DFT results

Q: What does DFT-LDA give for Mo2 Nb1 Re1 S8 in P3m1, No. 156 (remark: doubtful)?
A: The net magnetic moment μ is 0.00 μ_B/atom.

Experiment gives Ni1 O4 W1 (P2/c) an optical gap of 3.0 eV (from a Tauc plot that assumes an indirect gap, at room temperature, by optical absorption, on a platelet of compacted powder).
Task: estimate the optB88-vdW result for Ni1 O4 W1 in Cmmm, No. 65 (ferromagnetic (001) planes stacked antiferromagnetically) (remark: doubtful: so small a gap may close between the k-points).
Answer: calculated energy band gap 0.06 eV

Task: estimate the MACE-MPA-0 (machine-learned potential) result for Fe1 Ni5 Sn2 in Amm2, No. 38 (P = 15 GPa).
Answer: cell volume per atom 12.2 Å³ per atom

Task: estimate the r²SCAN+rVV10 result for As1 B5 Ga1 N5 in P3m1, No. 156.
Answer: ρ_calc 3.929 g/cc, mean nearest-neighbor separation 1.679 Å, a-axis length 2.606 Å, lattice parameter c 19.31 Å and mean As-site bond distance (CN = 3) 2.271 Å

Task: estimate the PET-MAD-S 1.6 (machine-learned potential) result for As3 Ga1 N4 in P3m1, No. 156.
Answer: formation energy per atom 0.41 eV/atom

Q: What does DFT (PBEsol) give for Cd1 Pb1 Se2 in P-4m2, No. 115?
A: The CBM effective mass is 0.29 m_e.

Q: What does PET-MAD-S 1.6 (machine-learned potential) give for Ba1 Br1 N1 Sr1 in R3m, No. 160 (remark: without LO-TO splitting)?
A: The top zone-centre optical mode is 356 cm^-1.

Task: estimate the DFT (PBE) result for Nb1 O10 Ta3 in Pmm2, No. 25.
Answer: d_max from Nb to its first coordination shell 2.127 Å

Q: What does SevenNet-l3i5 (machine-learned potential) give for N2 Nb1 Zr1 in P4/mmm, No. 123 (-1.2% isotropic strain within the (110) plane)?
A: The cell volume per atom is 11.4 Å³ per atom.

Task: estimate the r2SCAN meta-GGA result for C1 Ge3 Si3 Sn1 in Pmm2, No. 25.
Answer: CBM effective mass 0.25 m_e

Q: What does rigid-ion Morse (force field) give for Ge1 O4 Sn1 in Cmmm, No. 65 (+1.5% isotropic strain within the (010) plane) (remark: without LO-TO splitting)?
A: The top zone-centre optical mode is 892 cm^-1.

Q: What does PBE+D3 give for Bi2 Sb2 Se3 Te3 in R3m, No. 160 (+1% axial strain in the [1-100] direction)?
A: The calculated direct gap Eg,dir is 0.206 eV.

Q: What does DFT (PBE) give for CaCoO2 in P4/mmm (+1% uniaxial strain along [100])?
A: The cell volume per atom is 11.8 Å³ per atom.

Q: What does r2SCAN meta-GGA give for In4AlP2Sb3 in Imm2 (+0.5% biaxial strain in the (001) plane)?
A: The d_max from Al to its first coordination shell is 2.670 Å and the relative change in the (001) interplanar spacing is -0.553 %.

Task: estimate the DFT (PBE) result for Al2 N7 P1 Sb6 in Cm, No. 8 (constrained to the In6Al2N7P lattice).
Answer: mean nearest-neighbor separation 2.087 Å and average distance from the Sb site to the atoms in its nearest-neighbour shell 2.338 Å

Task: estimate the DFT (PBEsol) result for NaTiNI in R3m.
Answer: formation energy per atom -0.85 eV/atom